DFT results

According to PET-MAD-S 1.6 (machine-learned potential), the α-tungsten diphosphide (100) surface (7.4 Å film) has an E_surf of 1.57 J m-2.
According to GGA-PBE, substitutional zirconium on the yttrium site in ScYF6 (Fm-3m) (1 in 4) has a total magnetic moment per cell of 1 μ_B and a highest spin moment of any atom of 0.475 μ_B.
According to GGA-PBEsol, the C16 NiZr2 (101) surface (6.0 Å film) has an average DOS within approximately ±0.2 eV of the Fermi level of 1.205 states/eV per atom.
At the r²SCAN level, a neutral aluminum vacancy in ordered In0.5Ga0.25Al0.25Sb (P1) (32-atom cell) (remark: doubtful: the moment doesn't fit the electron count, so bands are partly filled on this k-mesh) shows a calculated largest spacing between adjacent energy levels near the Fermi level of 0.219 eV and a calculated HOMO-LUMO energy gap ΔE_HL of 0.000 eV.
At the LDA level, VSb2 (I4/mcm) (remark: doubtful: it includes the strain energy of another functional's geometry) shows a formation energy per atom of -0.08 eV per atom.
According to LDA, a neutral oxygen vacancy (site 6 of 6) in YLa3O6 (P3m1) (30-atom cell) has a calculated largest spacing between adjacent energy levels near the Fermi level of 2.921 eV and a calculated HOMO-LUMO energy gap ΔE_HL of 0.468 eV.
According to GGA-PBEsol, a (100) film of Ca3Hg2 (about 8 Å thick, with Ag for the outermost Hg) (remark: doubtful) has an average DOS within approximately ±0.2 eV of the Fermi level of 0.792 states/eV per atom.
According to LAK, Ti substituting for Cr in Cr3Si (Pm-3n) (1 in 24) has an average DOS within approximately ±0.4 eV of the Fermi level of 0.612 states/eV per atom.
According to PBE0@PBE, the 3C-silicon carbide (110) surface (6.1 Å film, hydrogen-capped) has a calculated minimum vertical band gap of 4.106 eV. In experiments on bulk SiC (cubic, F-43m), the smallest direct gap is 6.0 eV (300 K).
At the r2SCAN+D3(BJ)-ATM level, TeSe3 (P3_121) (remark: doubtful: it relaxed to a cell whose proportions differ from the given one's by over 8%) shows a ΔH_mix from the P3121 end members Te and Se of 10.99 meV atom⁻¹.
At the r²SCAN level, substitutional tellurium on the arsenic site in ordered Mg0.5Cd0.5SiAs2 (I-4) (1 in 20) shows an a-axis length of 5.958 angstrom, a lattice parameter c of 10.87 angstrom, an average distance from the impurity site to the 4 nearest atoms of 2.749 angstrom and a lattice volume change on a per-atom basis of 2.035 %.
At the SevenNet-0 (machine-learned potential) level, the ordered TaAs0.5P0.5 (010) surface (Imm2) (6.8 Å film) shows an E_surf of 1.84 J m-2.
According to PET-MAD-S 1.6 (machine-learned potential), a neutral N vacancy (next to 2 Hf and 4 Ti) in HfTiN (Cmmm) (24-atom cell, from the pure elements) has a formation energy of 4.50 eV.
At the PET-OMat-S (machine-learned potential) level, the (11-20) surface of 9R Li (R-3m) (6.1 Å film) shows an E_surf of 0.45 J m-2.
According to r²SCAN, ordered Al0.25In0.75As0.25Sb0.75 (R3m) has a hole conductivity effective mass (directional harmonic mean) of 0.314 m_0, a highest Γ-point phonon frequency of the simulation cell of 302.1 cm-1 and an energy relative to the composition-weighted average of In4AsSb3 and Al4AsSb3 in their P-43m forms of 6.656 meV atom⁻¹.
According to r²SCAN, the rhombohedral aluminium carbide (11-20) surface (5.0 Å film) has an ionization potential of 4.73 eV.
According to GGA-PBE, the Ga6PAs5 (010) surface (Cm) (18.2 Å film) has an electron affinity of 4.11 eV.
At the PET-OMat-S (machine-learned potential) level, the Ru2CeSi2 (100) surface (I4/mmm) (4.2 Å film) shows an E_surf of 1.87 J m-2.
According to GGA-PBE, the LaCaNaI6 (11-20) surface (P312) (4.0 Å film) has a calculated minimum vertical band gap of 2.304 eV.
According to RPBE, layered lithium cobaltate (R-3m) has a cell volume per atom of 8.5 A^3/atom. Experimentally, LiCoO2 (R-3m) has a volume of 8.06 Å³/atom (diffraction).
According to GGA-PBEsol, neutral interstitial tungsten in WHfO5 (Pm) (28-atom cell) has a maximum change in position of a host atom of 0.730 angstrom.
According to MACE-MPA-0 (machine-learned potential), Sn3SiGe2O12 (P2) has a cell volume per atom of 16.4 A^3/atom.
At the GGA-PBEsol level, the NiCoSi2 (110) surface (Pmm2) (8.6 Å film) shows an E_vac − E_F of 4.98 eV.
At the PBE+D3(BJ) level, chalcopyrite silver aluminum diselenide (I-42d) shows a cell volume per atom of 24.7 A^3/atom. As measured, it has a volume of 23.83 Å³/atom (diffraction).